Calculated properties

compound & space group & case & theory & remark & result & lab value \\
\hline
BaSrCdPBi & Cmc2$_1$, No. 36 & (110) surface, d$_{slab}$ = 13.3 Å & PBEsol+D3 & - & electron affinity 2.28 eV & - \\
BaScCuTe3 & P21/m & - & SevenNet-l3i5+D3(BJ) (machine-learned potential) & - & lowest optical phonon at the zone centre (negative if imaginary) 26.20 cm⁻¹ & - \\
SrTa$_4$O$_{11}$ & P6$_3$22, No. 182 & Au-for-Ta substitution (site 1 of 2), 1/8 substitution & DFT (r2SCAN) & - & substitution energy 12.44 eV & - \\
CdHg4SeSTe3 & Pm & - & MS-PBEl & doubtful: it includes the strain energy of another functional's geometry & energy of formation -0.21 eV/atom & - \\
Y$_3$RuIn$_3$Ge$_2$ & P$\bar{6}$2m, No. 189 & - & MS0 & doubtful: it includes the strain energy of another functional's geometry & energy of formation -0.71 eV/atom & - \\
gamma-TiAl & - & As-for-Al substitution, 12.5% As doping & DFT (r2SCAN) & - & density of states within about 0.4 eV of the Fermi level 0.700 states/eV per atom & - \\
Pb$_4$Cd$_2$Se$_5$Te & P$\bar{3}$m1, No. 164 & (10$\bar{1}$0) surface, d$_{slab}$ = 3.7 Å & hybrid DFT (HSE06) & - & surface energy 0.33 J/m2 & - \\
ScAu & - & slab cut parallel to the (110) plane, around 14 angstroms thick, outermost scandium swapped out for titanium & PBEsol+DMFT & - & largest lasting moment of a d shell in the paramagnet 1.527 μB; largest instantaneous moment of a d shell 2.100 μB; mass enhancement of the quasiparticles 2.246 & - \\
NaCr$_3$O$_8$ & C2/m, No. 12 & P-for-O substitution (site 3 of 3), 1/24 substitution & DFT (LDA) & doubtful & net spin moment of the cell 8 μB; largest spin moment on one atom 2.715 μB & - \\
YZrP$_2$ & R$\bar{3}$m, No. 166 & (11$\bar{2}$0) surface, d$_{slab}$ = 13.3 Å & DFT (r2SCAN) & - & surface energy 1.60 J/m2 & - \\
Cs$_4$Rb$_4$TeSe$_3$ & I4mm, No. 107 & - & hybrid DFT (HSE06) & doubtful: it includes the strain energy of another functional's geometry & energy of mixing from CsRbTe and CsRbSe in the P4/nmm structure 5.444 meV/atom & - \\
LuAg$_4$ & I4/m, No. 87 & (100) surface, d$_{slab}$ = 9.9 Å & vdW-DF & - & work function 3.80 eV & - \\
Mn$_7$FeAl$_8$ & Cmmm, No. 65 & intermediate defect pair & DFT-PBEsol & - & density of states within about 0.4 eV of the Fermi level 0.858 states/eV per atom; spin polarisation near the Fermi level -62.96 %; net spin moment of the cell 27.15 μB; largest spin moment on one atom 1.990 μB & - \\
Pd$_3$In & Pm$\bar{3}$m, No. 221 & Be-for-In substitution, 1/8 substitution & r2SCAN+SOC & - & substitution energy 1.67 eV & - \\
Ag$_2$BiSbF$_8$ & I4/mmm, No. 139 & - & PET-MAD-S 1.6 (machine-learned potential) & - & volume 14.9 Å³/atom & - \\
Co2AlSi & Fm-3m & Ga substituting for Si, 1 in 8 & DFT-PBEsol & - & density of states within about 0.4 eV of the Fermi level 0.488 states/eV per atom; spin polarisation near the Fermi level 21.76 %; net spin moment of the cell 8.193 μB; largest spin moment on one atom 0.567 μB & - \\
YAlC & Cmcm, No. 63 & (110) surface, d$_{slab}$ = 9.7 Å & r2SCAN+SOC & - & density of states within about 0.2 eV of the Fermi level 0.491 states/eV per atom & - \\
Nb2AlC MAX phase & P63/mmc & Ca substituting for Nb, 25% Ca & hybrid DFT (HSE06) & - & density of states within about 0.4 eV of the Fermi level 0.413 states/eV per atom & - \\
Ag$_3$Pd$_3$Cd$_2$ & Fmmm, No. 69 & - & hybrid DFT (HSE06) & - & density of states within about 0.4 eV of the Fermi level 0.190 states/eV per atom & - \\
Ta₂WVS₈ & #25 & Te_S center (next to 1 Ta and 2 V), 1 in every 16 substituted & DFT-PBEsol & - & density of states within about 0.4 eV of the Fermi level 0.473 states/eV per atom; spin polarisation near the Fermi level -6.44 %; net spin moment of the cell 2.562 μB; largest spin moment on one atom 1.063 μB & - \\
Cr$_4$Ru & I4/m, No. 87 & (100) surface, d$_{slab}$ = 6.4 Å & DFT (r2SCAN) & - & work function 4.32 eV & - \\
Ba4SSe3 & R-3m & neutral Se-on-S antisite, 32-atom cell, from the pure elements & hybrid DFT (HSE06) & doubtful: it includes the strain energy of another functional's geometry & defect formation energy 0.04 eV & - \\
V$_7$Ni & Im$\bar{3}$m, No. 229 & neutral vanadium vacancy (next to 2 Ni and 6 V), Ni-rich limit, 32-atom supercell & MACE-MPA-0 (machine-learned potential) & - & defect formation energy 2.36 eV & - \\
hexagonal LaBr$_3$ & P6$_3$/m, No. 176 & neutral Br vacancy, cell size N$_{atoms}$ = 24 & hybrid DFT (HSE06) & - & computed widest gap near the Fermi level 3.570 eV; computed gap between filled and empty levels 0.969 eV; net spin moment of the cell 1 μB; largest spin moment on one atom 0.179 μB & undoped LaBr3 (P63/m): optical gap 5.4 eV (10 K, synchrotron luminescence excitation spectra) \\
In4Sn3O12 & P1 & Mg substituting for In (site 3 of 4), 1 in 8 & MACE-MPA-0 (machine-learned potential) & - & substitution energy -1.51 eV & - \\
Sr3SSe2 & Immm & (010) surface, 12.3 Å film & rSCAN & - & ionization energy 4.78 eV & - \\
SiTe$_2$ & - & neutral Te vacancy (site 2 of 2) in a sheet, cell size N$_{atoms}$ = 24 & HSE12 & - & electron affinity 3.32 eV & - \\
L21 TiFe$_2$Si & - & (110) surface, d$_{slab}$ = 9.9 Å & DFT (r2SCAN) & - & mean distance to the nearest neighbour 2.402 Å; distance between the film's outermost nuclei 8.149 Å; shortest distance between two atoms 2.337 Å & - \\
Cs$_3$IrF$_6$ & C2/m, No. 12 & (010) surface, d$_{slab}$ = 12.8 Å & optB88-vdW & - & electron affinity 1.87 eV & - \\
BaCu$_3$O$_4$ & Cmmm, No. 65 & As-for-Cu substitution (site 2 of 2), 1/12 substitution & DFT (r2SCAN) & - & substitution energy -0.24 eV & - \\
CoPSe & Pca21 & - & DFT (LDA) & doubtful: it includes the strain energy of another functional's geometry & energy of formation -0.60 eV/atom & - \\
Ba$_2$SrFe$_3$O$_9$ & P$\bar{3}$m1, No. 164 & - & hybrid DFT (HSE06) & - & volume 11.9 Å³/atom & - \\